Simulation summary

Within HISS, Ta₅V₅Ru₂ (space group Pmmm, No. 47) (1/1 SL) is found to have a cell volume per atom of 15.2 A^3/atom. FeRuSi₄ (space group Pmma, No. 51) (2/2 SL) was studied in PET-OMat-S (machine-learned potential), where its cell volume per atom equals 13.6 A^3/atom. Within WC, fluorite-type platinum dialuminide (space group Fm3̄m, No. 225) is found to have a cell volume per atom of 17.2 A^3/atom. As measured, it has a volume of 17.20 Å³/atom (diffraction). MgAl₂Se₄ (space group I4̄, No. 82) was studied in HSE06, where its cell volume per atom equals 25.5 A^3/atom.